DFT results

- PbSiGe2 (space group Pmn21), (100) surface, 10.5 Å film: PBE (remark: doubtful) average DOS within approximately ±0.2 eV of the Fermi level 0.151 states/eV per atom
- Al3InSc4N8 (space group P2/m): PET-OMAD-S (machine-learned potential) VRH shear modulus G 149.9 GPa, aggregate Young's modulus Y (VRH) 359.5 GPa
- RuAsP (space group Pmn2_1): PBEsol polycrystalline shear wave velocity 4.159 km s⁻¹, Debye temperature (elastic) 550.2 K
- TiO2 (space group Pnma), (001) surface, 18.0 Å film: PBEsol ionization potential (IP) 6.65 eV; vs lab value: TiO2 (P42/mnm): ionisation energy = 7.36 eV (single crystal, (001) face, photoelectron spectroscopy)
- trigonal Te (space group P3_121), (0001) surface plane, t_film = 6.0 Å: HSEsol computed minimum direct band gap 1.222 eV; vs lab value: bulk Te (P3121): band gap = 0.34 eV (bulk)
- SnHfS2Se2 (space group P2/m), 2D sheet, layer number N = 1: PBE+D3(BJ) workfunction 5.88 eV
- Hg (space group P6_3/mmc), (11-20) surface plane, t_film = 6.5 Å: LDA workfunction 3.36 eV; vs lab value: Hg (solid, R-3m): work function = 4.43 eV (polycrystal, 173 K)
- Co (space group Fm-3m), (110) surface, 8.6 Å film: PBEsol average DOS within approximately ±0.2 eV of the Fermi level 1.101 states/eV per atom, spin polarization ratio near the Fermi energy -72.21 %, largest atomic spin magnetic moment 1.894 μ_B
- Bi4S3Te3 (space group Cm), (010) surface, 6.3 Å film: r2SCAN (remark: doubtful: the cell's symmetry or starting geometry may have kept it from a lower structure) computed minimum direct band gap 0.860 eV; vs lab value: bulk Bi2Te1.5S1.5 (alloy, R-3m): band gap = 0.2 eV (ARPES at 10-80 K)
- CdMg4SeTe4 (space group R-3m), Bi substituting for Te (next to 3 Cd and 3 Mg), 1 in 12: optB88-vdW average DOS within approximately ±0.4 eV of the Fermi level 0.198 states/eV per atom
- alpha-GeSe (space group Pnma), 2D sheet, number of layers: 2: PW91 computed minimum direct band gap 1.060 eV; vs lab value: GeSe (Pnma): smallest direct gap = 1.52 eV (nanostructure, 4 layers, diffuse reflectance)
- Al2RhLi (space group I4/mmm), neutral Al on the Li site (AlLi), biaxially strained by +2% in the (001) plane, cell of 32 atoms: r2SCAN average DOS within approximately ±0.4 eV of the Fermi level 0.335 states/eV per atom
- In2CS (space group R3m): PBEsol bulk modulus B 75 GPa
- 3R-MoSSe: MACE-MPA-0+D3(BJ) (machine-learned potential) volume per atom 18.6 Å³/atom
- Cu2Co (space group Fm-3m): PBEsol (remark: without LO-TO splitting) highest Γ-point phonon frequency 266 cm^-1
- Ga3AsSb2 (space group P3m1), Ge substituting for Ga (next to 4 Sb), 1 in 12: PBE substitution energy E_sub 0.84 eV
- L12-ordered Pd3Ni: PBE (remark: doubtful: it includes the strain energy of another functional's geometry) mixing energy relative to Ni and Pd in the Fm-3m structure 28.36 meV/atom
- AlGa2As2N (space group Pm): revPBE+D3(BJ) (remark: doubtful: it includes the strain energy of another functional's geometry) enthalpy of mixing ΔH_mix from the Pm end members Ga2AlN3 and Ga2AlAs3 219.7 meV/atom
- CdCoC2O6 (space group R-3): PBE E_form -1.25 eV per atom
- ZrHfCN (space group R3m), (11-20) surface plane, t_film = 8.1 Å: r2SCAN average DOS within approximately ±0.2 eV of the Fermi level 0.241 states/eV per atom
- MgIn5 (space group P-62m), (10-10) surface, 15.1 Å film: AM05 (remark: doubtful: it includes the strain energy of another functional's geometry) surface energy γ 0.42 J m⁻²
- PNbS4 (space group I-4), (100) surface, 8.4 Å film: PBE (remark: doubtful: it includes the strain energy of another functional's geometry) surface energy γ 0.18 J m⁻²
- Zn2SiGeAs4 (space group I-4): PBE E_form -0.18 eV per atom
- Co3Ag (space group Pm-3m): LDA average DOS within approximately ±0.4 eV of the Fermi level 1.295 states/eV per atom, spin polarization ratio near the Fermi energy -74.12 %, largest atomic spin magnetic moment 1.665 μ_B